InCr3S5 (C2/m)
functional: DFT (r2SCAN)
hull distance: 2 meV atom⁻¹
atomization energy per atom: 4.02 eV/atom
ρ_calc: 4.16 g/cm^3

RbSn₂Cl₅ (I4/mcm), p-type carriers
functional: HSE06+SOC
thermoelectric power (TEP) at 900 K with doping of 1e+18 per cubic centimetre: 762 μV/K
thermoelectric power (TEP) at 900 K with doping of 1e+19 per cubic centimetre: 564 μV/K
thermoelectric power (TEP) at 900 K with doping of 1e+20 per cubic centimetre: 366 μV/K
thermoelectric power (TEP) at 900 K with doping of 1e+21 per cubic centimetre: 167 μV/K

phenakite-type FLiBe
functional: DFT (r2SCAN)
electronic contribution to the dielectric constant: 1.77
ionic dielectric constant: 2.21
optical index n: 1.33
optical birefringence: 0.005
normal-incidence reflectivity from ε∞: 0.020
electronic polarizability: 3.65 Å³ per formula unit
experiment: refractive index = 1.3 (rhombohedral), size of the birefringence = 0.006 (rhombohedral)

AgCuCdSiTe₄ (I-4)
functional: r²SCAN+rVV10 and r²SCAN
⟨ε∞⟩: 10.27

silver vanadium phosphorus oxide (C2/m)
functional: hybrid DFT (HSE06)
electronic contribution to the dielectric constant: 4.06
optical index n: 2.01
optical birefringence: 0.156
normal-incidence reflectivity from ε∞: 0.113
electronic polarizability: 14.7 Å³ per formula unit

Bi2Te2S (R3m)
functional: r²SCAN+rVV10
ΔHf: -0.3 eV/atom

NaNbN₂ (R-3m), p-type carriers
functional: HSE06+SOC
peak thermoelectric power factor per relaxation time at 300 K: 17 ×10¹⁰ W/(m K² s)
peak thermoelectric power factor per relaxation time at 600 K: 57 ×10¹⁰ W/(m K² s)
peak thermoelectric power factor per relaxation time at 900 K: 100 ×10¹⁰ W/(m K² s)

Ga7S10 (R32)
functional: DFT (r2SCAN)
hull distance: 5 meV atom⁻¹
atomization energy per atom: 3.71 eV/atom
ρ_calc: 3.49 g/cm^3

BaSrSn (Pnma)
functional: DFT (r2SCAN)
electronic contribution to the dielectric constant: 14.6
ionic dielectric constant: 13.1
optical index n: 3.82
optical birefringence: 0.315
normal-incidence reflectivity from ε∞: 0.342
electronic polarizability: 24.4 Å³ per formula unit

zinc indium selenide (I-4)
functional: hybrid DFT (HSE06)
electronic contribution to the dielectric constant: 6.56
optical index n: 2.56
optical birefringence: 0.002
normal-incidence reflectivity from ε∞: 0.192
electronic polarizability: 29.1 Å³ per formula unit
experiment: ZnIn2Se4 (I-4): electronic permittivity = 6.84 (film, nanostructure, transmittance and reflectance)

HgCdTe₂ (P3m1), electron transport
functional: r²SCAN+SOC
remark: The undoped crystal's own electrons and holes change the coefficient by 10 μV/K or more up to 10¹⁸ per cm³ at 600 K and up to 10¹⁹ at 900 K, and the second set's often at heavier doping and lower temperature too. Those values hang on the gap, and on giving electrons and holes the same relaxation time. r2SCAN usually makes a gap too narrow. HSE06 gives these bands a gap of 0.34 eV
thermoelectric power (TEP) at 300 K with doping of 1e+18 per cubic centimetre: -87 μV/K
thermoelectric power (TEP) at 300 K with doping of 1e+19 per cubic centimetre: -40 μV/K

K2C2O4 (Pbam)
functional: hybrid DFT (HSE06)
electronic contribution to the dielectric constant: 2.29
optical index n: 1.51
optical birefringence: 0.166
normal-incidence reflectivity from ε∞: 0.042
electronic polarizability: 8.14 Å³ per formula unit

calcium metagermanate (I4₁/a)
functional: DFT (r2SCAN)
remark: without LO-TO splitting
highest phonon wavenumber at q = 0 (without LO–TO splitting): 821 cm^-1

CaPdF₆ (P-31c), at 300 K
functional: DFT (r2SCAN)
κL: 1.9 W m⁻¹ K⁻¹
lattice thermal conductivity without isotope scattering: 1.9 W m⁻¹ K⁻¹
phonon thermal conductivity κph in grains of size 100 nm: 1.7 W m⁻¹ K⁻¹
lattice thermal diffusivity: 0.77 mm²/s
CV per unit volume: 2.42 MJ/(m³ K)
Cv-weighted anharmonic phonon linewidth as % of frequency: 4.1

Ba₂ZrTiO₆ (Fm-3m)
functional: DFT (r2SCAN)
electron-phonon contribution to the band gap temperature coefficient at 300 K (fixed lattice): -0.13 meV/K
electron-phonon zero-point renormalization of the band gap (fixed lattice): -392 meV
explicit electron-phonon contribution to the Eg shift at 300 K (zero-point plus thermal): -395 meV

Nb₄O₅ (P4₂/nmc)
functional: DFT (r2SCAN)
Nb RMS displacement per axis at 298 K: 0.049 angstrom
O RMS displacement per axis at 298 K: 0.065 angstrom